Simulation summary

[WC] In2GaAl3P3As3 (Cm), (010) surface, 18.2 Å film (remark: doubtful: it includes the strain energy of another functional's geometry): specific surface energy = 0.8 J m⁻²
[GGA-PBEsol] tetragonal TiTaCo3Al3 (P-4m2), Ti_Ta^0 center, vs. pure elements, 32 atoms/cell: defect formation energy = -0.8 eV
[r²SCAN] (1 1 0) CsCl-type LiHg surface (Pm-3m), 4.6 Å slab: specific surface energy = 0.6 J m⁻²
[EAM (force field)] TiFe (Pm-3m), (110) surface, 8.2 Å film: specific surface energy = 1.8 J m⁻²
[rigid-ion Morse (force field)] tetragonal Zr2SiGeO8 (I-4): E_mix (ref. ZrGeO4 and ZrSiO4, both I41/a) = 4.209 meV per atom
[LDA] NbMoS2Se2 (P3m1), I substituting for S (next to 3 Mo), under -0.8% of biaxial strain in the (0001) plane, 1 in 8: density of electronic states g(E) within roughly 0.4 eV on either side of the Fermi level = 0.355 states/eV per atom
[GGA-PBE] ZrSSe, V_S^0 center (site 2 of 3) in a sheet, vs. pure elements, 24 atoms/cell (remark: doubtful): defect formation energy = 2.7 eV
[GGA-PBE] trigonal copper indium diselenide (P3m1), V_Se^0 center (next to 1 Cu and 3 In), 36 atoms/cell (remark: doubtful): net spin magnetisation per cell = 0.370 μ_B, maximum site-projected spin moment = 0.023 μ_B
[r²SCAN] B2 MgTl (Pm-3m), neutral Mg vacancy, 32-atom cell, Tl-rich (remark: doubtful: it includes the strain energy of another functional's geometry): defect formation energy = 0.2 eV
[GGA-PBEsol] trigonal IrCo3Ni2 (P-3m1): magnetization M = 1.1 μB/atom
[PET-OMat-S (machine-learned potential)] orthorhombic K2LiAs (Cmcm): Voigt–Reuss–Hill shear modulus = 8.21 GPa, Young's modulus (Voigt–Reuss–Hill average) = 21.02 GPa
[GGA-PBEsol] hexagonal cadmium sulphide, Br_S center, 1 in every 24 substituted: substitution energy E_sub = 0.7 eV
[HSE03] ilmenite-type nickel(II) titanate (remark: not the ground state): maximum site-projected spin moment = 1.699 μ_B [experiment: ordered moment 2.3 μB (for Ni, neutron diffraction)]
[GGA-PBEsol] orthorhombic molybdenum monoboride, V_Mo^0 center, 28 atoms/cell: mean outward NN displacement Δr around the defect = -0.057 angstrom, largest displacement of a host atom = 0.081 angstrom
[PW91] (1 0 0) orthorhombic WMoO4 surface (Cmmm), 10.5 Å slab: density of electronic states g(E) within roughly 0.2 eV on either side of the Fermi level = 0.411 states/eV per atom
[GGA-PBE] clausthalite (lead(II) selenide), (1 1 0) face, 15.4 Å slab: electron affinity (EA) = 4.3 eV [experiment: PbSe (Fm-3m): electron affinity 4.2 eV]
[GGA-PBEsol] Al2In3GaSe6, freestanding sheet: ΔHf = -0.6 eV atom⁻¹
[GGA-PBEsol] (0 0 1) tetragonal barium peroxide surface, 6.9 Å slab: specific surface energy = 0.3 J m⁻²
[GGA-PBE] monoclinic PbGe3STe2Se (Pm): average electron effective mass = 0.27 m0
[r²SCAN] tetragonal LaCoSi (P4/nmm): magnetization M = 0.1 μB/atom
[GGA-PBEsol] (1 1 0) β-yttrium pyrosilicate surface (C2/m), 16.1 Å slab: electron affinity (EA) = 2.1 eV
[GGA-PBEsol] orthorhombic aluminium niobate (Pnc2), Nb_Al^0 center, 48 atoms/cell: mean outward NN displacement Δr around the defect = 0.086 angstrom, largest displacement of a host atom = 0.155 angstrom
[r2SCAN+D3(BJ)] CdI2-type magnesium iodide, freestanding sheet, 3L: average nearest-neighbour interatomic distance = 2.922 angstrom, vertical distance between the top and bottom atoms = 17.11 angstrom, average layer spacing d_avg = 6.886 angstrom
[PBE0@PBE] (10-10) 4H-silicon carbide surface, 5.4 Å thick hydrogen-passivated film: computed minimum direct energy gap = 4.883 eV [experiment: bulk SiC (cubic, F-43m): smallest direct gap 6.0 eV (300 K)]
[GGA-PBEsol] (1 0 0) orthorhombic PtNiGeSi surface (Pmn2_1), 5.3 Å slab: specific surface energy = 1.7 J m⁻²
[r2SCAN+rVV10] GeCr2SiSe6, freestanding sheet: magnetization M = 0.6 μB/atom
[PET-OMat-S (machine-learned potential)] rhombohedral Ag3PS3 (R3c): mean atomic volume = 22 Å³/atom
[PBE+D3(BJ)] W3MoS6Se2 (Cm), sheet, 1 layer: hole conductivity effective mass (directional harmonic mean) = 0.485 m0
[GGA-PBE] (0 0 1) marcasite chromium diantimonide surface, 7.9 Å slab: E_vac − EF = 4.1 eV
[r2SCAN+rVV10] (0 1 0) orthorhombic WPSb surface (Cmc2_1), 6.0 Å slab: E_vac − E_VBM = 4.9 eV
[LDA] spinel cadmium indate: ΔHf = -1.9 eV atom⁻¹
[HSE03] MgZnO2 (P4/mmm), (110) surface, 6.4 Å film: computed minimum direct energy gap = 3.952 eV [experiment: MgZnO2 (alloy, P63mc): band gap 4.5 eV (film)]